DFT results

1. hexagonal ZnS, +3% biaxial strain in the (0001) plane: revPBE+D3(BJ) hole effective mass (harmonic mean over directions) 0.410 mₑ, strain energy 15.23 meV atom⁻¹, half-trace of the in-plane stress tensor (compression negative) 4.038 GPa [expt.: unstrained ZnS (P63mc): hole mass = 0.49 m_e (in the basal plane, top)]
2. Mg₂CaN₂ (P3̄m1, trigonal): GGA-PBEsol hole effective mass (harmonic mean over directions) 0.456 mₑ
3. ordered Sc₀.₂₅Ga₀.₂₅Al₀.₅N (P4mm, tetragonal): GGA-PBE hole effective mass (harmonic mean over directions) 0.325 mₑ
4. AgNCO (R3m, rhombohedral), on the lattice of NaNCO: GGA-PBEsol hole effective mass (harmonic mean over directions) 1.150 mₑ
5. AlGaBAs₃ (P3m1, trigonal): GGA-PBEsol (remark: doubtful: the gap is so narrow that the bands may be inverted) hole effective mass (harmonic mean over directions) 0.137 mₑ
6. beta-NaN₃: DFT-LDA hole effective mass (harmonic mean over directions) 2.009 mₑ
7. La₂O₂Se (P3̄m1, trigonal), +2.25% uniaxial strain along [0001], other dimensions held: DFT-LDA hole effective mass (harmonic mean over directions) 0.814 mₑ
8. rock-salt SrS (Fm-3m), -1.2% uniaxial strain along [111]: optB88-vdW hole effective mass (harmonic mean over directions) 0.584 mₑ, strain energy 0.862 meV atom⁻¹, uniaxial stress (tension positive) -0.821 GPa
9. rock-salt BaTe, -1% biaxial strain in the (001) plane: revPBE hole effective mass (harmonic mean over directions) 0.283 mₑ
10. rock-salt KCl (Fm-3m), at 8 GPa: GGA-PBEsol hole effective mass (harmonic mean over directions) 1.145 mₑ, G_H 13.58 GPa, Young's modulus (Voigt–Reuss–Hill average) 37.57 GPa, c11 131.8 GPa, c12 14.62 GPa [expt.: KCl (Fm-3m) at ambient pressure: C12 = 7 GPa (single crystal, ultrasonic); KCl (NaCl type, Fm-3m) at ambient pressure: C11 = 40 GPa (single crystal); KCl (cubic, Fm-3m) at ambient pressure: Young's modulus = 25 GPa (293 K, polycrystalline average calculated from single-crystal elastic data); KCl (rock salt, Fm-3m) at ambient pressure: shear modulus = 9.47 GPa (single crystal, 297 K, Hill average of single-crystal elastic constants, resonance)]
11. ordered Mg₀.₅Hg₀.₅S (P4̄m2, tetragonal), +2% biaxial strain in the (001) plane: GGA-PBE hole effective mass (harmonic mean over directions) 0.356 mₑ, strain energy 2.801 meV atom⁻¹, half-trace of the in-plane stress tensor (compression negative) 0.910 GPa
12. ZnGeN₂ (R3̄m, rhombohedral), +1.2% biaxial strain in the (0001) plane: RPBE hole effective mass (harmonic mean over directions) 0.660 mₑ, strain energy 3.960 meV atom⁻¹, half-trace of the in-plane stress tensor (compression negative) 5.276 GPa
13. GaScYN₃ (P3m1, trigonal): GGA-PBE hole effective mass (harmonic mean over directions) 0.653 mₑ
14. ordered Sc₀.₅Al₀.₅N (P3m1, trigonal), -4.5% biaxial strain in the (0001) plane: GGA-PBEsol hole effective mass (harmonic mean over directions) 1.569 mₑ, G_H 56.46 GPa, Young's modulus (Voigt–Reuss–Hill average) 154.6 GPa, c11 311.7 GPa, c12 147.4 GPa
15. elpasolite Cs2NaYBr6 (Fm-3m): GGA-PBEsol (remark: doubtful) hole effective mass (harmonic mean over directions) 1.311 mₑ
16. wurtzite ZnSe (P6₃mc, hexagonal), at 2 GPa: mBJ hole effective mass (harmonic mean over directions) 0.440 mₑ [expt.: ZnSe (zincblende, F-43m) at ambient pressure: hole mass = 0.6 m_e]
17. GeC (R3̄m, rhombohedral): PBE+D3 hole effective mass (harmonic mean over directions) 0.313 mₑ
18. AlGa₂P₃ (P3m1, trigonal): GGA-PBEsol hole effective mass (harmonic mean over directions) 0.242 mₑ
19. AlYN₂ (P3m1, trigonal), -3% biaxial strain in the (0001) plane: GGA-PBEsol hole effective mass (harmonic mean over directions) 1.038 mₑ, G_H 30.54 GPa, Young's modulus (Voigt–Reuss–Hill average) 85.88 GPa, c11 224.7 GPa, c12 99.90 GPa
20. tetragonal GeS₂ (I4̄2d, tetragonal): r2SCAN meta-GGA (remark: doubtful) hole effective mass (harmonic mean over directions) 0.639 mₑ
21. Cs2AgBiCl6 double perovskite (Fm-3m), at 1 GPa: GGA-PBEsol hole effective mass (harmonic mean over directions) 0.373 mₑ
22. InAlO3 (R3m): r2SCAN meta-GGA (remark: doubtful) hole effective mass (harmonic mean over directions) 1.487 mₑ
23. CdZn2SSe2 (I-4m2): GGA-PBEsol hole effective mass (harmonic mean over directions) 0.231 mₑ, G_H 23.82 GPa, Young's modulus (Voigt–Reuss–Hill average) 63.62 GPa, c11 103.3 GPa, c12 33.97 GPa
24. zinc-blende GaAs (F-43m), at 4 GPa: r²SCAN+rVV10 hole effective mass (harmonic mean over directions) 0.145 mₑ [expt.: GaAs (F-43m) at ambient pressure: hole mass = 0.5 m_e (298 K)]